Within r2SCAN, PtRuNi2Si4 (Pm) (-0.8% biaxial strain in the (001) plane) is found to have a calculated band gap of 0.00 eV.
NaBrF (I4/mmm) (at 1.5 GPa) was studied in GW (G0W0@PBE), where its calculated band gap equals 3.27 eV.
Within LDA, Ta3Si5C8 (P-4) is found to have a calculated band gap of 0.00 eV.
GaAlN2 (P3m1) was studied in LDA, where its calculated band gap equals 2.67 eV.
Within PBEsol, α-lithium aluminate (+2.4% biaxial strain in the (0001) plane, other dimensions held) is found to have a calculated band gap of 5.67 eV.
Within revTPSS, CdZn2SeTe2 (Cm) (-1.2% biaxial strain in the (010) plane) is found to have a calculated band gap of 1.04 eV.
PbAl2ZrO6 (P4/mmm) was studied in r2SCAN, where its calculated band gap equals 2.12 eV.
Within PBEsol, Pb2TiSnO6 (P4/mmm) (on the lattice of Ba2TiSnO6) is found to have a calculated band gap of 1.57 eV.
Within r2SCAN, NiPdSn8 (C222) is found to have a calculated band gap of 0.00 eV.
Within vdW-DF-cx, MgAg6 (I4/mmm) (+1% uniaxial strain along [100]) is found to have a calculated band gap of 0.00 eV.
lanthanum scandate (LaScO3) (R-3c) (at 2 GPa) was studied in HSEsol, where its calculated band gap equals 5.80 eV. When LaScO3 (Pnma) at ambient pressure is measured, the band gap is 6.0 eV (onset of optical conductivity).
yttrium orthoaluminate (YAlO3) (R-3c) (started as R-3c) was studied in r2SCAN, where its calculated band gap equals 5.80 eV.